DFT results

W2Nb in Cmcm, +2.4% biaxial strain in the (100) plane | r2SCAN | atomic volume 17 Å^3/atom
Bi2Se2Te in Immm | rSCAN (remark: doubtful: it includes the strain energy of another functional's geometry) | E_f -0.3 eV per atom [measured: Bi2Se2Te (R-3m): formation enthalpy = -128 kJ/mol]
chalcopyrite AGS in I-42d, #122, -0.75% strain applied along the [001] axis | PBEsol (remark: doubtful) | average high-frequency dielectric constant 7.575 | directionally averaged long-wavelength refractive index 2.752 [measured: unstrained AgGaS2 (I-42d): electronic permittivity = 5.7 (optical reflectivity); unstrained AgGaS2 (chalcopyrite, I-42d): refractive index = 2.4 (mid-infrared)]
MgSrO2 in P3121, #152 | PBEsol+D3 (remark: without LO-TO splitting) | highest-frequency Γ mode without LO–TO splitting 660 1/cm
IrScSi in P-62m, #189 | HSE06 | N(E) within ~0.2 eV of E_F 0.235 states/eV per atom
Ga7Hg in Fm-3m, #225 | HSE06 (remark: without LO-TO splitting) | highest-frequency Γ mode without LO–TO splitting 142 1/cm
GeSi13 in R3m, #160 | HSE06 | conduction-band effective mass 0.26 mₑ
NiSrSO6 in P312, #149 | HSE06 | calculated E_g (direct) 3.188 eV | modulus of rigidity (Hill average) 70.38 GPa | polycrystalline Young's modulus (Hill) 180.0 GPa | elastic stiffness c11 303.3 GPa | elastic stiffness c12 106.7 GPa | elastic stiffness c13 65.96 GPa